First-principles data

With GGA-PBEsol, we obtain for Al2AsSb [R3m] (+1.5% biaxial strain in the (0001) plane, other dimensions held) a computed energy gap of 0.39 eV.

Calculations on wurtzite CdTe with GGA-PBEsol yield a lattice constant a of 4.569 Å, a c lattice constant of 7.494 Å, a D_calc of 5.884 g/cc and an average nearest-neighbour interatomic distance of 2.801 Å. When CdTe (P63mc) is measured, a = 4.57, c = 7.47 Å and the density is 5.9 g/cm³ (wurtzite, 300 K).

Calculations on ReCrO4 [Immm] (+2.25% uniaxial strain along [001]) with GGA-PBE yield an electronic DOS in a window of about ±0.4 eV centered on the Fermi energy of 0.343 states/eV per atom, a largest local magnetic moment (spin contribution) of 2.482 μB, an E_strained − E_unstrained of 5.268 meV per atom and a stress along the uniaxial loading direction (positive for tension) of 7.521 GPa. Experimentally, unstrained ReCrO4 (C2/m) has an ordered moment of 1.91 μB (for Cr, 2 K, neutron powder diffraction).

With SevenNet-l3i5 (machine-learned potential), we obtain for Co2Ni3Si10 [Immm] a shear modulus (VRH average) of 31.56 GPa, a VRH Young's modulus of 89.32 GPa, a Poisson's ratio from the Hill-averaged bulk and shear moduli of 0.415, a longitudinal wave velocity of the polycrystalline aggregate of 6.665 km/s, a speed of sound (shear waves, polycrystal) of 2.542 km/s and a Debye characteristic temperature from elastic data of 364.9 K.

With PET-OMat-S+D3(BJ) (machine-learned potential), we obtain for CaCdBr4 [C2/m] (on the lattice of CaCdCl4) a shear modulus (VRH average) of 15.13 GPa and a VRH Young's modulus of 40.90 GPa.

With GGA-PBE, we obtain for Li2TiMoO6 [R3] (+1.5% biaxial strain in the (11-20) plane) a computed energy gap of 2.66 eV.

Calculations on PtCoNi2Si2 [P3m1] with PET-OMat-S (machine-learned potential) yield a shear modulus (VRH average) of 57.00 GPa, a VRH Young's modulus of 156.9 GPa, an elastic tensor component C11 of 322.1 GPa, an elastic tensor component C12 of 217.0 GPa, an elastic tensor component C13 of 147.5 GPa and an elastic tensor component C33 of 264.5 GPa.

Calculations on MgZnSe2 [Cm] with PBE0@PBE yield a computed energy gap of 3.55 eV.

With PET-MAD-S 1.6 (machine-learned potential), we obtain for CoPd3Si4 [Pm] (-2.4% biaxial strain in the (001) plane) a mean atomic volume of 13.5 Å³ per atom.

With GFN1-xTB (tight binding), we obtain for InGa5Sc2N8 [P-42m] (+1% uniaxial strain along [001]) a mean atomic volume of 12.0 Å³ per atom.

With GGA-PBEsol, we obtain for CaCdCo4O8 [F-43m] (+2% biaxial strain in the (001) plane) a computed min. direct gap of 0.508 eV.

With HSEsol, we obtain for Li2SbNbO6 [P4/mmm] a computed min. direct gap of 3.542 eV.

Calculations on HgZn2Sn3P6 [P-4m2] (-1% biaxial strain in the (110) plane) with PW91 yield a mean atomic volume of 24.4 Å³ per atom.

Calculations on Sr2AlTaO6 [P4/mmm] with GGA-PBEsol (remark: doubtful) yield a directionally averaged hole effective mass (harmonic mean) of 1.254 m_0.

Calculations on Hg2BrI [I4mm] (+1% biaxial strain in the (110) plane) with GGA-PBEsol yield a lowest zone-centre optic mode frequency (negative when imaginary) of 23.69 cm^-1, an orientationally averaged electronic relative permittivity εr,∞ of 7.737 and a direction-averaged n(0) of 2.781.

With GGA-PBEsol, we obtain for YAlO3 [R-3c] a lowest zone-centre optic mode frequency (negative when imaginary) of 12.66 cm^-1, an orientationally averaged electronic relative permittivity εr,∞ of 4.278, a direction-averaged n(0) of 2.068 and a birefringence (ne − no) of -0.048. As measured, YAlO3 (Pnma) has a refractive index of 1.95 (single crystal, at 370 nm, Ce-activated) and a size of the birefringence of 0.017 (single crystal, at 589 nm). As measured, YAlO3 (orthorhombic distorted perovskite (Pbnm), Pnma) has an electronic permittivity of 3.677 (single crystal, along a, 300 K, spectroscopic ellipsometry).